First-principles data

r²SCAN run on TaVCu6Zn4 (space group I4/mmm) (remark: without LO-TO splitting) finished: highest Γ-point phonon frequency = 280 cm^-1
HSE06 run on Mg2Y2HgAu3 (space group I4mm) (remark: without LO-TO splitting) finished: highest Γ-point phonon frequency = 217 cm^-1
CAM-B3LYP run on ordered Ge0.6Si0.4 (space group R-3m) finished: calculated Eg = 3.6 eV; vs experimental value: Ge0.6Si0.4 (alloy, amorphous): optical gap = 1.41 eV (film, hydrogenated alloy)
MACE-MPA-0 (machine-learned potential) run on ZrSi2 (space group Cmcm) finished: lowest zone-center optical phonon frequency (negative if imaginary) = 135.3 cm^-1
r²SCAN run on K2CdGeS4 (space group C2), using the K2CdSnS4 cell parameters finished: lowest zone-center optical phonon frequency (negative if imaginary) = 56.81 cm^-1, mean high-frequency relative permittivity = 4.101, directionally averaged long-wavelength refractive index = 2.025
r²SCAN run on RuAl2 (space group Fddd), at 3 GPa finished: cell volume per atom = 14 Å^3/atom
r²SCAN run on Ag2GeSTe2 (space group P3m1) finished: formation energy = 0.0 eV/atom
PBEsol+D3(BJ) run on chalcopyrite CdSiAs2 (space group I-42d) finished: calculated Eg = 0.6 eV; vs experimental value: band gap = 1.6 eV
WC run on AgAlSe2 (space group R-3m) finished: cell volume per atom = 23 Å^3/atom; vs experimental value: AgAlSe2 (I-42d): volume = 23.83 Å³/atom (diffraction)
HSE06 run on Nb3Ta2Mo4 (space group P-3m1) (remark: doubtful: it includes the strain energy of another functional's geometry) finished: formation energy = -0.2 eV/atom
r²SCAN run on CdZn2In2O6 (space group R3m), +3% biaxial strain in (11-20), no Poisson relaxation (remark: without LO-TO splitting) finished: highest Γ-point phonon frequency = 635 cm^-1
PET-OMat-S (machine-learned potential) run on InAl3As3Sb (space group P3m1) (remark: without LO-TO splitting) finished: highest Γ-point phonon frequency = 353 cm^-1